Formula; Space group; Case; Theory; Remark; Result; experimental value
Al2As5Sc4Se; P1, No. 1; -; SOGGA; -; volume 19.3 Å³/atom; -
IrO5W; Amm2, No. 38; N substitutional on O (next to 2 W), 5% N; PBEsol; -; density of states within about 0.4 eV of the Fermi level 0.254 states/eV per atom; -
MgMoPd6; P4/mmm, No. 123; -; BEEF-vdW; -; density of states within about 0.4 eV of the Fermi level 0.614 states/eV per atom; -
AgCo2Ir; R-3m, No. 166; -; PBEsol+DMFT; -; "largest lasting moment of a d shell in the paramagnet 1.157 μB; largest instantaneous moment of a d shell 1.727 μB"; -
AlN6W5; P3m1, No. 156; neutral W on the Al site, 48-atom cell; r2SCAN; -; "mean outward shift of the defect site's first shell of neighbours 0.063 Å; largest shift of a host atom 0.210 Å"; -
B3 aluminium arsenide(110) surface; -; 10.0 Å film; PBE0@PBE; -; electron affinity 4.01 eV; AlAs (F-43m): electron affinity = 3.56 eV
Pb3S2Se4Sn3(10-10) surface; P-3m1, No. 164; 10.9 Å film; r2SCAN; -; electron affinity 4.03 eV; -
CrIn2O8Te(010) surface; Cmmm, No. 65; 3.4 Å film; MACE-MPA-0 (machine-learned potential); -; surface energy 0.66 J/m2; -
CoNb4Ta4; I4/mmm, No. 139; -; PBEsol; -; "density of states within about 0.4 eV of the Fermi level 1.005 states/eV per atom; energy of mixing from Ta8Co and Nb8Co in the I4/mmm structure 23.52 meV/atom"; -
AgAuF6; P312, No. 149; Cu substitutional on Ag, 1 in 6; MACE-MPA-0 (machine-learned potential); -; substitution energy -0.59 eV; -
HfIr4TiZn2; P4/mmm, No. 123; -; OFR2; doubtful: the average over energy may be far from the value at the Fermi level itself, and can even change the other way; density of states within about 0.4 eV of the Fermi level 0.212 states/eV per atom; -
Li5O5Sb; C2/m, No. 12; -; HSE06; -; mean distance from Li to its 4 nearest neighbours 2.025 Å; -
LaW2Si2C; P4/mmm; Bi substituting for Si, 1 in 8; MS2; -; density of states within about 0.4 eV of the Fermi level 0.459 states/eV per atom; -
SeS (selenium monosulfide); P2_12_12_1, No. 19; Sb substitutional on S (site 2 of 2), 1 in 16; HSE06+D3(BJ); -; "calculated widest gap near the Fermi level 0.913 eV; calculated gap between filled and empty levels 0.830 eV; net spin moment of the cell 1 μB; largest spin moment on one atom 0.292 μB"; -
AgCu4Ga3Y2; C222, No. 21; Si substitutional on Ga (4-fold site), 1 in 9; r²SCAN+SOC; -; density of states within about 0.4 eV of the Fermi level 0.487 states/eV per atom; -
Sn2Ta; P3_112, No. 151; neutral interstitial O, 27-atom cell; PBEsol; -; density of states within about 0.4 eV of the Fermi level 0.413 states/eV per atom; -
Y3GeTe2; C2/m; -; PBEsol; -; energy of formation -1.35 eV/atom; -
AsFe2LaN; Cmcm, No. 63; -; SCAN; doubtful: it includes the strain energy of another functional's geometry; energy of formation -0.65 eV/atom; -
α-gallium sesquioxide; -; -; HSE06; -; "calculated widest gap near the Fermi level 4.638 eV; calculated gap between filled and empty levels 4.638 eV"; band gap = 5.1 eV (α, corundum)
MnFe2Ni3; C2/m; (100) surface, 14.9 Å film; PBEsol; doubtful; work function 4.43 eV; -
ZrSn2S4Se2; C2/m; -; rVV10; -; volume 24.8 Å³/atom; -
Al4AsGa4P7; P1, No. 1; neutral Al on the Ga site (site 2 of 4), 32-atom cell, from the pure elements; PBEsol; -; defect formation energy -0.36 eV; -
ordered TiTa2.5Nb0.5; I4/mmm, No. 139; neutral Ta on the Nb site, 32-atom cell; r²SCAN+SOC; -; density of states within about 0.4 eV of the Fermi level 1.435 states/eV per atom; -
PPd2; Fm-3m, No. 225; Pt substitutional on Pd, 1 in 16; SCAN+rVV10; -; density of states within about 0.4 eV of the Fermi level 0.644 states/eV per atom; -
Pt2AuAg8; C2/m; (001) surface, 18.3 Å film; EAM (force field); -; surface energy 1.72 J/m2; -
ZrTe3 (zirconium tritelluride); P2_1/m, No. 11; Ti substitutional on Zr, 1 in 8; HSE06+D3(BJ); -; substitution energy 1.12 eV; -
RhPtAl2; Cmmm; neutral Al-on-Pt antisite, 32-atom cell; WC; -; density of states within about 0.4 eV of the Fermi level 0.339 states/eV per atom; -
RuAl2; Fddd; (010) surface, 8.0 Å film; HSE03; -; calculated band gap 0.00 eV; bulk RuAl2 (Fddd): band gap = 0.3 eV (polycrystal, 95% dense, Arrhenius fit of resistivity above 500 K)
CuLa4Zn; P4/mmm, No. 123; neutral La on the Cu site, 24-atom cell; r2SCAN; -; density of states within about 0.4 eV of the Fermi level 1.124 states/eV per atom; -
AgMg4SrZn2; R-3m, No. 166; Cd substitutional on Ag, 1 in 4; PBEsol; -; density of states within about 0.4 eV of the Fermi level 0.425 states/eV per atom; -
HfO8Si3; Immm, No. 71; -; PBEsol; doubtful: the cell and its end members may not have kept one structure; energy of mixing from HfO2 and SiO2 in the P42/mnm structure 156.5 meV/atom; -
Li2RaSnSe4; I-42m; -; r2SCAN; -; mean electron mass 0.49 m_e; -